First-principles data

ScPb$_2$TaO$_6$ (Amm2, #38) (-0.5% axial strain in the [001] direction) was studied in PBEsol0, where its calculated band-gap energy equals 4.47 eV. Al$_5$BN$_6$ (P3m1, #156) (at a pressure of 5 GPa) was studied in r2SCAN+rVV10, where its reciprocal of the direction-averaged inverse hole effective mass equals 0.832 m_0. Within DFT-PBEsol, 14H-silicon carbide ((0001) plane strained biaxially by +1.6%, remaining dimensions unchanged) (remark: doubtful) is found to have a strain energy of 8.826 meV/atom. Sr$_2$WO$_5$ (Pnma, #62) (+3% isotropic strain within the (001) plane) was studied in DFT-PBE, where its longest O–X distance (X = first-shell neighbor) equals 2.140 Å and its lattice strain Δd/d$_0$ of the (001) planes equals -2.660 %. Within DFT-PBEsol, HfZrTi$_2$O$_8$ (C222, #21) (-0.75% isotropic strain within the (001) plane) is found to have a strain energy of 0.970 meV/atom and a mean in-plane stress (negative in compression) of -1.468 GPa. CaTmMn2O6 (Pmc21) was studied in PBE+U, where its formation energy per atom equals -2.81 eV atom⁻¹. Within DFT-PBEsol, Si$_3$CGe$_2$ (Imm2, #44) ((001) plane strained biaxially by +4.5%, remaining dimensions unchanged) is found to have a near-Fermi-level density of states (DOS, window half-width ≈ 0.2 eV) of 0.081 states/eV per atom, a strain energy of 46.30 meV/atom and a mean in-plane stress (negative in compression) of 9.011 GPa. Experiment gives BaH2 (Pnma) a = 6.792, b = 4.168, c = 7.858 Å (diffraction, on the paper's own axes). Experiment gives unstrained BaH2 (Pnma) a density of 4.2 g/cm³ (273 K). Within DFT-PBEsol, cotunnite-type barium hydride (-1.2% axial strain in the [100] direction) is found to have a cell length a of 6.552 Å, a b of 4.125 Å, a lattice parameter c of 7.717 Å, a mass per unit volume of 4.438 g/cm^3, a mean nearest-neighbour (NN) spacing of 2.624 Å and a shortest center-to-vertex distance in the Ba coordination polyhedron of 2.549 Å. Within MACE-MPA-0 (machine-learned potential), Nb2AsP (Imm2) (+1.6% biaxial strain in the (001) plane) is found to have a V/N of 16.8 Å^3/atom. Experiment gives InCuS2 (I-42d) a formation enthalpy of -222 kJ/mol (give or take 0.034, from 902 to 1,110 K, by Knudsen-cell mass spectrometry). InCuS$_2$ (P3m1, #156) was studied in WC, where its formation energy per atom equals -0.48 eV atom⁻¹. Within DFT-PBEsol, Zr$_2$MoN$_3$ (P-3m1, #164) (-0.8% axial strain in the [0001] direction) is found to have a near-Fermi-level density of states (DOS, window half-width ≈ 0.2 eV) of 0.505 states/eV per atom, a strain energy of 0.521 meV/atom and a uniaxial stress σ (positive in tension) of -1.963 GPa. Within rev-vdW-DF2, VPt$_2$Se$_6$ (P-3m1, #164) (using the VSn$_2$Se$_6$ cell parameters) is found to have a total magnetic moment per atom of 0.14 μ_B/atom. When SrSi2 (phase not stated) is measured, the density is 3.35 g/cm³ (cubic). strontium disilicide (SrSi$_2$) (R-3m, #166) was studied in DFT-PBEsol, where its mass per unit volume equals 3.275 g/cm^3, its mean nearest-neighbour (NN) spacing equals 2.698 Å, its cell length a equals 3.893 Å, its lattice parameter c equals 16.67 Å and its Sr-site bond length averaged over the 8 nearest neighbours equals 3.228 Å. YScAl$_2$N$_4$ (P2/m, #10) ((001) plane strained biaxially by -1.5%, remaining dimensions unchanged) was studied in SevenNet-0 (machine-learned potential), where its lowest optical phonon frequency at Γ (imaginary shown as negative) equals 119.0 cm-1. Within DFT (r2SCAN), Pt$_3$Al (Pm-3m, #221) (-1.6% isotropic strain within the (001) plane) is found to have a calculated band-gap energy of 0.00 eV. Na$_2$TaNbO$_6$ (R3, #146) was studied in DFT (r2SCAN), where its V/N equals 11.9 Å^3/atom. Within PBE+D3(BJ), Sn$_4$S$_7$Se (Cm, #8) (-3% isotropic strain within the (100) plane) is found to have a cell length a of 13.48 Å, a b of 3.580 Å, a lattice parameter c of 12.39 Å, a mass per unit volume of 4.869 g/cm^3, a mean nearest-neighbour (NN) spacing of 2.561 Å and a shortest center-to-vertex distance in the Se coordination polyhedron of 2.666 Å. Within CHGNet 0.3.0 (machine-learned potential), Ga$_4$Al$_2$N$_3$P$_3$ (P3m1, #156) (+1% isotropic strain within the (0001) plane) is found to have a strain energy of 1.172 meV/atom and a mean in-plane stress (negative in compression) of 1.186 GPa. In the lab, BeO (P63mc) shows an electronic permittivity of 2.95 (square of refractive index), a refractive index of 1.724 (at 589 nm) and a size of the birefringence of 0.014 (single crystal). Within DFT-PBEsol, bromellite (beryllium oxide) is found to have a lowest optical phonon frequency at Γ (imaginary shown as negative) of 323.7 cm-1, an ε$_∞$ (isotropic average) of 3.124, a directionally averaged long-wavelength refractive index of 1.767 and a refractive index difference n$_e$ − n$_o$ of 0.020. Experiment gives MgO (Fm-3m) a volume of 9.35 Å³/atom (300 K, diffraction). Within PET-OMat-S (machine-learned potential), B3 magnesium oxide is found to have a V/N of 12.3 Å^3/atom. Within DFT-PBE, Fe$_2$Hg$_2$Zn$_9$ (I-43m, #217) is found to have a V/N of 15.4 Å^3/atom. Within GFN1-xTB (tight binding), tungsten trisulfide (WS$_3$) (Pm-3m, #221) (+4.5% isotropic strain within the (001) plane) is found to have a strain energy of 75.10 meV/atom and a mean in-plane stress (negative in compression) of 9.195 GPa. Mn$_2$Cu$_3$ (C2/m, #12) was studied in DFT-PBEsol, where its cell length a equals 8.520 Å, its b equals 2.609 Å, its lattice parameter c equals 6.253 Å, its mass per unit volume equals 8.365 g/cm^3, its mean nearest-neighbour (NN) spacing equals 2.535 Å and its interaxial angle β in the conventional cell equals 120.9 °. Nb$_6$CP$_5$ (P2/m, #10) was studied in DFT-PBEsol, where its P-site bond length averaged over the 6 nearest neighbours equals 2.539 Å.